DFT results

- AlSrLiF6 (space group F-43m, No. 216): DFT (PBE) volume per atom 13 Å³/atom
- KLi4Br5 (space group P21): r²SCAN+rVV10 volume per atom 28 Å³/atom
- ZrAgKSe3 (space group Cmcm, No. 63): DFT (PBE) volume per atom 26 Å³/atom
- SrS·2H2O (space group P4mm, No. 99): r2SCAN meta-GGA volume per atom 11 Å³/atom
- SbAsO4 (space group P2_1/m, No. 11): DFT (PBE) volume per atom 17 Å³/atom; vs experimental value: volume = 14.65 Å³/atom (diffraction)
- KFeSe2 (space group C2/c): r2SCAN meta-GGA volume per atom 28 Å³/atom
- CdTh2 (space group I4/mcm, No. 140): r²SCAN+rVV10 volume per atom 29 Å³/atom
- Cs3NbO6 (space group P2, No. 3): r2SCAN meta-GGA volume per atom 22 Å³/atom
- MnLuGe (space group P4/nmm, No. 129): r2SCAN meta-GGA volume per atom 19 Å³/atom
- Ca2Pt2In (space group C2/c): r2SCAN meta-GGA volume per atom 23 Å³/atom
- AgSrF4 (space group I4/mcm, No. 140): r2SCAN meta-GGA volume per atom 15 Å³/atom
- Be2AuNaAs2 (space group P-3m1, No. 164): HSEsol volume per atom 17 Å³/atom
- Fe3Mn3Ge2P (space group P-62m, No. 189): r2SCAN meta-GGA volume per atom 12 Å³/atom
- Ag2SnTe2 (space group P-3m1): r²SCAN+rVV10 volume per atom 27 Å³/atom
- Ru2Tc2ThB4 (space group P2/c, No. 13), non-spin-polarized: r2SCAN meta-GGA volume per atom 13 Å³/atom
- GaInZnSe4 (space group I-4, No. 82): r²SCANh volume per atom 26 Å³/atom
- ScHfCuZn (space group P4/nmm): r2SCAN meta-GGA volume per atom 17 Å³/atom
- Pt2ZrMg (space group P4/mmm, No. 123): r2SCAN meta-GGA volume per atom 18 Å³/atom
- TaTiKO5 (space group P2_1/m, No. 11): r2SCAN meta-GGA volume per atom 15 Å³/atom
- SrSbAs (space group Cmcm, No. 63): r²SCAN+rVV10 volume per atom 28 Å³/atom
- Li2SiF6 (space group P4_2/m, No. 84): r2SCAN meta-GGA volume per atom 11 Å³/atom
- Co8Fe3Mn2Si3 (space group Pm-3m, No. 221): r2SCAN meta-GGA volume per atom 11 Å³/atom
- YSi2 (space group P6/mmm): r2SCAN meta-GGA volume per atom 19 Å³/atom; vs experimental value: volume = 17.71 Å³/atom (diffraction)
- NiMnP (space group Pnma, No. 62): r²SCAN+rVV10 volume per atom 12 Å³/atom